First-principles data

[HISS+SOC] LiRuPdIn (F-43m) (remark: without LO-TO splitting): highest Γ-point phonon frequency = 385 cm⁻¹
[PBEsol] ordered CdS0.75Te0.25 (Cm), uniaxially strained by -1.5% along [100] (remark: without LO-TO splitting): highest Γ-point phonon frequency = 280 cm⁻¹
[SevenNet-l3i5 (machine-learned potential)] Ru2CdAl3 (Cmmm) (remark: without LO-TO splitting): highest Γ-point phonon frequency = 380 cm⁻¹
[PBEsol] In4GaP4Bi (Imm2) (remark: without LO-TO splitting): highest Γ-point phonon frequency = 318 cm⁻¹
[PBEsol] yavapaiite-type BaGeP2O8 (C2/m) (remark: without LO-TO splitting): highest Γ-point phonon frequency = 1165 cm⁻¹
[r²SCAN+D3(BJ)] LiBiOSe (P4/nmm), (001) biaxial strain, ε = -0.75% (remark: without LO-TO splitting): highest Γ-point phonon frequency = 490 cm⁻¹
[PBEsol] Ag2Ga2SeSTe2 (C2), +1% equibiaxial strain in (001), other strain components zero (remark: without LO-TO splitting): highest Γ-point phonon frequency = 302 cm⁻¹
[r2SCAN] Hg2SnGeAs4 (I-4) (remark: without LO-TO splitting): highest Γ-point phonon frequency = 249 cm⁻¹
[HSE06] TiPt2 (Immm) (remark: without LO-TO splitting): highest Γ-point phonon frequency = 221 cm⁻¹
[GFN1-xTB (tight binding)] CSi3 (P-6m2), +2.25% biaxial strain in the (0001) plane (remark: without LO-TO splitting): highest Γ-point phonon frequency = 671 cm⁻¹
[r2SCAN] Sb2Te5 (Fdd2), in the As2Te5 lattice (remark: doubtful: it relaxed to a cell whose proportions differ from the given one's by over 8%; without LO-TO splitting): highest Γ-point phonon frequency = 189 cm⁻¹
[PBEsol] Zr2RuAl3 (R-3m) (remark: without LO-TO splitting): highest Γ-point phonon frequency = 465 cm⁻¹
[PET-OMat-S (machine-learned potential)] Ti3VC3N (R3m) (remark: without LO-TO splitting): highest Γ-point phonon frequency = 707 cm⁻¹
[PBEsol] Bi3FeO (Pm-3m) (remark: not the ground state; without LO-TO splitting): highest Γ-point phonon frequency = 222 cm⁻¹
[PET-OMAD-S (machine-learned potential)] Mg2Hg3S4Se (R3m) (remark: without LO-TO splitting): highest Γ-point phonon frequency = 352 cm⁻¹
[HISS] CaWO4 (I41/a), +1.12% shear strain between [110] and [001] (remark: without LO-TO splitting): highest Γ-point phonon frequency = 979 cm⁻¹; vs experimental value: unstrained CaWO4 (I41/a): highest zone-centre phonon 911 cm⁻¹ (room-temperature Raman scattering)